First-principles data

compound & symmetry & system & expt. & method & remark & result \\
\hline
orthorhombic Pb4SnS3Se2 & Imm2 & -1% biaxial strain parallel to (100) & - & r²SCAN & - & computed E_g (direct) 0.338 eV \\
SrAl2Si2O8 & P-3 & - & - & r²SCAN & without LO-TO splitting & highest phonon wavenumber at q = 0 (without LO–TO splitting) 1184 cm⁻¹ \\
rhombohedral Sr2PdCu & R3m & - & - & r²SCAN & - & density of electronic states g(E) within roughly 0.2 eV on either side of the Fermi level 0.652 states/eV per atom; Fermi velocity averaged over the Fermi surface 4.925 10⁵ m/s; Hill shear modulus 10.60 GPa; VRH-averaged elastic modulus E 27.94 GPa; single-crystal elastic constant C11 62.20 GPa; single-crystal elastic constant C12 29.19 GPa \\
orthorhombic Sc2TiN3 & Immm & - & - & BEEF-vdW & - & heat of formation -1.81 eV per atom \\
tetragonal ordered ZnS0.25Te0.75 & I-42m & - & - & GGA-PBEsol & - & compression modulus 56 GPa \\
monoclinic HgBeZn2S2Se2 & P2 & [001], [010] shear strain component = +3% & - & r²SCAN & - & ΔE vs. the undeformed cell 2.280 meV per atom; shear stress 1.157 GPa \\
CsNaLa2O4 & P-6m2 & - & - & HSE06 & - & computed E_g (direct) 4.487 eV \\
trigonal Cd3HgS2Te2 & P3m1 & uniaxially strained by +1% along [0001] & - & N12 & - & lowest Γ-point phonon frequency excluding acoustic modes (imaginary reported as negative) 20.56 cm⁻¹ \\
GaAl2P2Sb & I-4m2 & at 2 GPa & - & GGA-PBEsol & - & average volume per atom 22.4 Å3/atom \\
CsK2I3 & P-3m1 & on the lattice of RbK2I3 & - & GGA-PBEsol & - & static dielectric constant 5.2 \\
orthorhombic InP & Cmc21 & - & InP (F-43m): volume = 25.41 Å³/atom (diffraction) & GGA-PBEsol & - & average volume per atom 25.4 Å3/atom \\
Li4CuPBrCl & Imm2 & - & - & optPBE-vdW & - & computed energy gap 1.21 eV \\